Computed values

orthorhombic TaMnIrNi (space group Pmmm, No. 47) by HSE06 hybrid DFT => density of states within about 0.2 eV of the Fermi energy 0.380 states/eV per atom, spin polarization around the Fermi energy -80.65 %, largest on-site spin moment 3.504 μB
La5Pb4 (space group C2/m) by HSE06 hybrid DFT => density of states within about 0.2 eV of the Fermi energy 0.541 states/eV per atom
WFe2AuN (space group P4/mmm) by LAK (remark: not the ground state) => density of states within about 0.2 eV of the Fermi energy 0.615 states/eV per atom, spin polarization around the Fermi energy -58.12 %, largest on-site spin moment 3.040 μB
cubic CrFeRhGe (space group F-43m, No. 216) by HSE06 hybrid DFT (remark: doubtful: the run may have ended in a false, metastable or unconverged electronic or spin state) => density of states within about 0.2 eV of the Fermi energy 0.858 states/eV per atom, spin polarization around the Fermi energy -47.21 %, largest on-site spin moment 2.924 μB
monoclinic PtPd2Se6 (space group C2/m, No. 12) by r2SCAN-L => density of states within about 0.2 eV of the Fermi energy 0.332 states/eV per atom
cubic U (space group Im-3m, No. 229) by HSE06 hybrid DFT => density of states within about 0.2 eV of the Fermi energy 1.800 states/eV per atom, Fermi velocity averaged over the Fermi surface 5.765 10⁵ m/s
cubic FeCo4Pt (space group F-43m, No. 216), with the lattice vectors of NbCo4Pt by DFT (PBEsol) => density of states within about 0.2 eV of the Fermi energy 1.324 states/eV per atom, spin polarization around the Fermi energy -79.32 %, Hill-averaged shear modulus G_H 72.55 GPa, VRH Young's modulus 193.1 GPa, second-order elastic constant C11 275.6 GPa, second-order elastic constant C12 148.0 GPa
tetragonal YRu2GeSi (space group I4mm, No. 107) by DFT-LDA => density of states within about 0.2 eV of the Fermi energy 0.538 states/eV per atom
tetragonal Y4LuP5 (space group I4/m, No. 87), biaxial ε_∥ = +3%, (001) plane by OFR2 => density of states within about 0.2 eV of the Fermi energy 0.087 states/eV per atom, E_strained − E_unstrained 26.14 meV atom⁻¹, average in-plane normal stress (+ tensile, − compressive) 6.092 GPa
tetragonal FePt2Ni (space group P4/mmm, No. 123), biaxial ε_∥ = +1.5%, (001) plane by r2SCAN+SOC => density of states within about 0.2 eV of the Fermi energy 0.616 states/eV per atom, largest on-site spin moment 3.442 μB, largest magnitude of the atomic orbital moment μ_L 0.076 μB
hexagonal SnTe (space group P63/mmc, No. 194), with the lattice vectors of PbTe by DFT (PBEsol) => density of states within about 0.2 eV of the Fermi energy 0.168 states/eV per atom, Fermi velocity averaged over the Fermi surface 5.482 10⁵ m/s, Hill-averaged shear modulus G_H 18.32 GPa, VRH Young's modulus 46.20 GPa, second-order elastic constant C11 44.28 GPa, second-order elastic constant C12 18.65 GPa; vs observed: unstrained SnTe (Fm-3m): shear modulus 20.8 GPa (isotropic average of measured elastic constants), Young's modulus 51.2 GPa (ultrasonic pulse echo)
orthorhombic Mn3Ni5 (space group Cmmm, No. 65), ε_[010] = -2%, uniaxial by DFT (PBEsol) => density of states within about 0.2 eV of the Fermi energy 0.878 states/eV per atom, spin polarization around the Fermi energy 17.89 %, largest on-site spin moment 3.262 μB, E_strained − E_unstrained 1.817 meV atom⁻¹, longitudinal stress in uniaxial tension (+) or compression (−) -2.302 GPa
tetragonal VS2 (space group P42/mnm, No. 136), strained +2.25% in shear between [001] and [110] by r2SCAN meta-GGA => density of states within about 0.2 eV of the Fermi energy 0.828 states/eV per atom, E_strained − E_unstrained 1.985 meV atom⁻¹, shear component of the stress tensor 1.658 GPa
rhombohedral Cr2Se3, ε_biax = -3% in the (0001) plane, all other strains zero by DFT (PBEsol) => density of states within about 0.2 eV of the Fermi energy 0.393 states/eV per atom, spin polarization around the Fermi energy 41.16 %, largest on-site spin moment 2.728 μB, E_strained − E_unstrained 19.15 meV atom⁻¹, average in-plane normal stress (+ tensile, − compressive) -4.803 GPa; vs observed: unstrained Cr2Se3 (R-3): ordered moment 2.6 μB (for Cr, 6.5 K, quoted from the magnetic structure study of Adachi et al.)
orthorhombic Y2NiPdSi (space group Imm2, No. 44) by LDA (VWN) => density of states within about 0.2 eV of the Fermi energy 0.744 states/eV per atom
Ti2HfVN4 (space group R3m), -1.5% biaxial strain in the (0001) plane by DFT (PBEsol) => density of states within about 0.2 eV of the Fermi energy 0.479 states/eV per atom, E_strained − E_unstrained 7.357 meV atom⁻¹, average in-plane normal stress (+ tensile, − compressive) -8.107 GPa
tetragonal MnCoCd2 (space group P4/mmm, No. 123) by DFT (PBEsol) => density of states within about 0.2 eV of the Fermi energy 0.753 states/eV per atom, Fermi velocity averaged over the Fermi surface 3.332 10⁵ m/s, spin polarization around the Fermi energy -55.52 %, largest on-site spin moment 3.510 μB, magnetocrystalline anisotropy constant K (K > 0 for an easy axis) -0.222 MJ/m³, orbital magnetic moment μ_L of the most magnetic species 0.012 μB
tetragonal PbCrF6 (space group I4/m, No. 87) by DFT (PBEsol) => density of states within about 0.2 eV of the Fermi energy 0.963 states/eV per atom, spin polarization around the Fermi energy 100 %, largest on-site spin moment 1.700 μB
MnFe3Pd3Ni (space group Pmm2), at 8 GPa by r2SCAN meta-GGA => density of states within about 0.2 eV of the Fermi energy 0.567 states/eV per atom, spin polarization around the Fermi energy -53.41 %, largest on-site spin moment 3.824 μB
Y2Nb2CSi2 (space group C2/m) by DFT (PBEsol) => density of states within about 0.2 eV of the Fermi energy 0.689 states/eV per atom
cubic KBiN2 (space group Fd-3m, No. 227) by DFT (PBEsol) => density of states within about 0.2 eV of the Fermi energy 0.856 states/eV per atom
rhombohedral PdAu2AgIn2 (space group R3m, No. 160) by BLYP => density of states within about 0.2 eV of the Fermi energy 0.377 states/eV per atom
hexagonal MoRuCo (space group P63/mmc, No. 194), ε_[1-100] = +2.25%, uniaxial by HSE06 hybrid DFT => density of states within about 0.2 eV of the Fermi energy 0.354 states/eV per atom
orthorhombic ZrNiSi3 (space group Cmmm, No. 65) by HSE06 hybrid DFT => density of states within about 0.2 eV of the Fermi energy 0.155 states/eV per atom